Calculated properties

compound & symmetry & method & volume [Å³ per atom] & expt. \\
\hline
scheelite-type LuPO$_{4}$ & - & PBEsol & 10.3 & LuPO4 (I41/amd): volume 11.40 Å³/atom (diffraction) \\
intermetallic Cu$_{5}$NiAl$_{6}$ & P2/m & PBEsol & 12.7 & - \\
VS2 & Cmce & rev-vdW-DF2 & 16.8 & - \\
cadmium tin chloride (CdSnCl$_{6}$) & R-3 & r2SCAN & 25.0 & - \\